DFT results

When UAsS (I4/mmm, #139) is calculated with hybrid DFT (HSE06), the calculated band-gap energy is 0.0 eV. Measurements on UAsS (P4/nmm) find a band gap of 0 eV (a metal, no gap). When Ca2Cu2Ga (Immm) is calculated with hybrid DFT (HSE06), the calculated band-gap energy is 0.0 eV. When the (110) surface of Pd2ZrSc3 (P4/mmm, #123) (9.3 Å thick film) is calculated with DFT (r2SCAN), the calculated band-gap energy is 0.0 eV. When CaCd3O2S2 (Pmm2) is calculated with MVS, the calculated band-gap energy is 1.7 eV. We ran HSE12 on AgF (silver fluoride) (P63/mmc, #194) and found that its calculated band-gap energy is 2.1 eV. When AgF (Fm-3m) is measured, the band gap is 2.8 eV. We ran DFT-PBEsol on CsCl-type CdLu (Pm-3m, #221) and found that its calculated band-gap energy is 0.0 eV. When the (100) surface of TiZr2O6 (P42/mnm, #136) (9.5 Å thick film) is calculated with HISS+SOC, the calculated band-gap energy is 5.5 eV. When Ta2AsP (Cm, #8) is calculated with DFT-PBEsol, the calculated band-gap energy is 0.0 eV. We ran PBEsol+DMFT on PtCo2 (I41/amd, #141) and found that its calculated band-gap energy is 0.0 eV. When the (100) surface of Sn2InPdBa (I4mm, #107) (7.3 Å thick film) is calculated with DFT-PBEsol, the calculated band-gap energy is 0.0 eV. When SnZn2Co2Si (Amm2, #38) is calculated with PBEsol+DMFT, the calculated band-gap energy is 0.0 eV. We ran HSE03 on the (110) surface of Ni5PdFe4 (Pmmm, #47) (8.2 Å thick film) and found that its calculated band-gap energy is 0.0 eV. When GaInF6 (R-3, #148) is calculated with hybrid DFT (HSE06), the calculated band-gap energy is 6.9 eV. When the (010) surface of TaTi5N6 (C2/m, #12) (13.5 Å thick film) is calculated with hybrid DFT (HSE06), the calculated band-gap energy is 0.0 eV. We ran hybrid DFT (HSE06) on the (001) surface of Sn2CuLi2 (I41/amd, #141) (9.6 Å thick film) and found that its calculated band-gap energy is 0.0 eV. When the (100) surface of CdCa2Sb2 (Pnma, #62) (10.7 Å thick film) is calculated with HSE03, the calculated band-gap energy is 1.2 eV. When Zn3S2Se (P31m, #157) is calculated with hybrid DFT (HSE06), the calculated band-gap energy is 2.9 eV. When Al2Ga3N2SbP2 (Cm, #8) is calculated with hybrid DFT (HSE06), the calculated band-gap energy is 0.0 eV. We ran HSEsol on the (001) surface of Al2Pt8Rh (C2/m, #12) (11.8 Å thick film) and found that its calculated band-gap energy is 0.0 eV. We ran r²SCAN+D3(BJ)-ATM on the (010) surface of FrSeO2F (P21/m, #11) (13.2 Å thick film) and found that its calculated band-gap energy is 3.9 eV. When the (11-20) surface of PbGeTeO6 (P312, #149) (10.2 Å thick film) is calculated with hybrid DFT (HSE06), the calculated band-gap energy is 4.0 eV. We ran HSE12 on Ni3GeSe4 (Amm2, #38) and found that its calculated band-gap energy is 0.0 eV. We ran hybrid DFT (HSE06) on Pt2Hf (I4/mmm, #139) and found that its calculated band-gap energy is 0.0 eV. When Ca5Mg4Y (P4/mmm) is calculated with HSEsol, the calculated band-gap energy is 0.0 eV. We ran N12-SX on the (100) surface of Cd4ZnTe5 (I-4) (10.1 Å film) and found that its calculated band-gap energy is 1.8 eV. Experiment gives Cd0.8Zn0.2Te (alloy, F-43m) an optical gap of 1.57 eV (300 K, transmission cut-on energy, optical transmission). We ran HISS on the (001) surface of K2Rb2OBr2 (I4/mmm, #139) (8.6 Å thick film) and found that its calculated band-gap energy is 2.9 eV. We ran hybrid DFT (HSE06) on a slab model of the (001) surface of ScYSb2 (parent-cubic {110} orientation, with a thickness of about 8 Å) and found that its calculated band-gap energy is 0.0 eV. We ran DFT (LDA) on the (11-20) surface of Ti4C3O (R-3m, #166) (7.6 Å thick film) and found that its calculated band-gap energy is 0.0 eV. When CoIrGe2 (Fm-3m, #225) is calculated with hybrid DFT (HSE06), the calculated band-gap energy is 0.0 eV. When the (100) surface of InPtRh2 (I4/mmm, #139) (4.0 Å thick film) is calculated with r²SCAN+SOC, the calculated band-gap energy is 0.0 eV. When Sr4BiBr5 (C2/m) is calculated with hybrid DFT (HSE06), the calculated band-gap energy is 1.9 eV. When the (110) surface of Fe2Pt3Ni (P4/mmm) (3.8 Å film) is calculated with DFT-PBEsol, the calculated band-gap energy is 0.0 eV.